First-principles data

ordered Ga₀.₅Al₀.₅Sb in Cm, No. 8, (010) slab, 6.6 Å thick layer
functional: HSE06@PBE
computed band gap Eg: 0.58 eV

Mg₅Pb in P-62m, No. 189, (10-10) slab, 14.5 Å thick layer
functional: DFT-LDA
remark: doubtful: it includes the strain energy of another functional's geometry
specific surface energy: 0.81 J m-2

MnP-type NiGe
functional: DFT (PBEsol)
remark: doubtful: it includes the strain energy of another functional's geometry
ΔEf: -0.31 eV per atom

TaTiSi₂ in R-3m, No. 166, (11-20) slab, 5.4 Å thick layer
functional: DFT (PBEsol)
D(E) averaged from about 0.2 eV below to about 0.2 eV above EF: 0.900 states/eV per atom

rutile HfO2 in P42/mnm, neutral H interstitial, 24-atom cell, O-rich
functional: DFT (PBE)
remark: doubtful: it includes the strain energy of another functional's geometry
E_form: 2.59 eV

HfWVC₃ in P3m1, No. 156
functional: PET-OMAD-S (machine-learned potential)
ΔEf: -0.47 eV per atom

B1 KF, (110) slab, 7.5 Å thick layer
functional: PBE+D3(BJ)
remark: doubtful: it includes the strain energy of another functional's geometry
specific surface energy: 0.56 J m-2

orthorhombic GeSe, two-dimensional structure, 2-layer
functional: GLLB-SC
computed lowest direct bandgap: 1.717 eV
measured: GeSe (Pnma): smallest direct gap 1.52 eV (nanostructure, 4 layers, diffuse reflectance)